With PBEsol, we obtain for TiSiC2 [P63mc] a volume of 11.5 A^3/atom. With GW (G0W0 from PBEsol), we obtain for ordered CuAl0.5Ga0.5O2 [P-3m1] ((0001) in-plane biaxial strain of -1%) a calculated energy gap of 2.36 eV. Experiment gives unstrained CuAl0.5Ga0.5O2 (alloy, R-3m) a band gap of 2.84 eV (optical absorption). With PBE+D3(BJ), we obtain for AlB2As3 [P-6m2] a heat of formation of 0.29 eV/atom. With MACE-MPA-0 (machine-learned potential), we obtain for ordered Hf0.375Zr0.625N [P-6m2] (P-6m2-ordered, unlike-pair fraction 12%) a heat of formation of -1.73 eV/atom. Calculations on LiAgClBr [P4/mmm] ((100) in-plane biaxial strain of -2.4%) with PBE0@PBE yield a calculated energy gap of 3.11 eV. Calculations on calcite-type InBO3 [R-3c] with PET-OMat-S (machine-learned potential) yield a G_Hill of 69.94 GPa, a Hill Young's modulus E_H of 181.4 GPa, a C11 of 298.7 GPa, a C12 of 121.9 GPa, a C13 of 95.48 GPa and a C33 of 175.7 GPa. Calculations on In3GaN4 [P-43m] (+1.5% biaxial strain in the (001) plane, other dimensions held) with PBEsol yield a mean nearest-neighbour distance of 2.063 Å, a shortest center-to-vertex distance in the N coordination polyhedron of 1.996 Å and a first-shell N bond distance (max.) of 2.176 Å. With HSE06@PBE, we obtain for ZrSe2 [P42/nmc] a calculated E_g (direct) of 1.490 eV. Experiment gives ZrSe2 (P-3m1) a smallest direct gap of 1.61 eV. With PBEsol, we obtain for ordered CrP0.5As0.5 [P-6m2] (under 4.5 GPa) a near-Fermi-level density of states (DOS, window half-width ≈ 0.2 eV) of 0.735 states/eV per atom, a near-E_F spin polarization of 19.09 % and a largest atomic spin magnetic moment of 1.885 μ_B. Calculations on Zn2Ga3AlO8 [R-3m] with PBE0@PBE yield a calculated E_g (direct) of 5.495 eV. Calculations on GeSi2 [C2/m] (under uniaxial strain of +1.5% in the [100] direction) with Tersoff (force field) yield an E_strain of 2.057 meV atom⁻¹ and a σ (uniaxial, tension positive) of 2.116 GPa. With SCC-DFTB (tight binding), we obtain for C [Fd-3m] ((001) in-plane biaxial strain of +1.2%) a volume of 5.7 A^3/atom. In experiments on unstrained C (Fd-3m), the volume is 5.67 Å³/atom (diffraction).